Calculated properties

GaAs by vdW-DF-cx => theoretical lowest direct bandgap 0.353 eV; vs experiment: band gap 1.43 eV (sphalerite, at Γ)
α-LiAlO2 (R-3m) by GW (G₀W₀@PBE) => theoretical bandgap 9.25 eV
Cu3Au-type HfRh3 by MACE-MPA-0 (machine-learned potential) => volume 15.5 Å^3/atom; vs experiment: volume 14.96 Å³/atom (diffraction)
Ba3Sr5 (I4/mmm) by GGA-PBEsol => theoretical bandgap 0.00 eV
NiSi2 (Fm-3m), +3% shear strain between [001] and [110] by GGA-PBEsol => bulk resistivity at room temperature 11.4 μΩ cm; vs experiment: unstrained NiSi2 (Fm-3m): resistivity 50 μΩ cm (approximate)
rutile HfO2 (P42/mnm) by GGA-PBEsol => hole effective mass (harmonic mean over directions) 1.941 m_e, GH 105.9 GPa, E_Hill 275.3 GPa, C11 283.3 GPa, C12 202.3 GPa, C13 157.3 GPa; vs experiment: HfO2 (P21/c): shear modulus 109.2 GPa (powder, sonic resonance at room temperature); HfO2 (monoclinic, P21/c): Young's modulus 240 GPa (298 K)
SrMg2Sb2 (P-3m1) by GW (G₀W₀@PBE) => theoretical lowest direct bandgap 2.204 eV
Ti2WAl5 (P4/mmm) by RPBE => ΔEf -0.27 eV per atom
Cd2SSe (P3m1) by GGA-PBE => theoretical lowest direct bandgap 0.793 eV
TiTaC2 (P4/mmm) by r²SCAN => phonon-induced electrical resistivity parallel to the basal plane at 300 K 15.79 μΩ cm, c-axis electron-phonon resistivity at 300 K 14.54 μΩ cm, e-ph coupling constant 0.530, electron mean free path at 300 K 6.404 nm
SrMg3O4 (Pm-3m) by PBE+D3(BJ) => GH 90.42 GPa, E_Hill 219.4 GPa, Poisson's ratio (Voigt–Reuss–Hill average) 0.213, polycrystalline longitudinal sound velocity 7.962 km s⁻¹, transverse sound velocity vt of the polycrystalline aggregate 4.805 km s⁻¹, Debye temperature derived from elastic moduli 692.8 K
NaLuS2 (C2/m) by GGA-PBEsol => Debye temperature derived from elastic moduli 309.1 K